MgAgAs-type ScAuSn: calculated and measured properties

### Lattice thermal conductivity at 300 K
| source | value | notes |
|---|---|---|
| experiment | 11 W/(m K) | thermal conductivity, polycrystal, 295 K, less the electrons' part, flash diffusivity with Dulong-Petit heat capacity |
| r2SCAN meta-GGA | 10.67 W/(m K) | calculated |
| PET-OMat-S (machine-learned potential) | 7.953 W/(m K) | calculated |
| PET-OMat-S+D3(BJ) (machine-learned potential) | 10.1 W/(m K) | calculated |
| PET-OMAD-S (machine-learned potential) | 9.304 W/(m K) | calculated |
| DFT (PBEsol) | 11.24 W/(m K) | calculated |

### Lattice constant a
| source | value | notes |
|---|---|---|
| experiment | 6.419 Å | MgAgAs type |
| DFT (PBE) | 6.512 Å | calculated |
| r2SCAN meta-GGA | 6.464 Å | calculated |
| HSE06 hybrid DFT | 6.461 Å | calculated |
| DFT (PBEsol) | 6.419 Å | calculated |

### Mean speed of sound
| source | value | notes |
|---|---|---|
| experiment | 2.906 km/s | polycrystal |
| r2SCAN meta-GGA | 2.68 km/s | calculated |